Computed values

compound, symmetry, case, functional, remark, calculated G0W0 band gap [eV], measured
Sb3AsS6, R3m, -, G₀W₀@r2SCAN, -, 0.63, -
RaBe(AsO4)F, Cc, -, G₀W₀@r2SCAN, -, 7.79, -
chalcopyrite CdGeP2, I-42d, against: InP, G₀W₀@r2SCAN, -, 1.72, band gap = 1.72 eV
scheelite-type CaZnF4, -, -, G₀W₀@r2SCAN, -, 9.98, -
NaBeAs, P63/mmc, -, G₀W₀@r2SCAN, -, 2.45, -
pyrochlore Sm2Ti2O7, -, -, G₀W₀@r2SCAN, 4f levels left out, 4.79, band gap = 3.5 eV
Cd2SiO4, Pnma, atoms: as cut, G₀W₀@r2SCAN, -, 4.31, -
NaAlTe3, P21/c, -, G₀W₀@r2SCAN, -, 1.90, -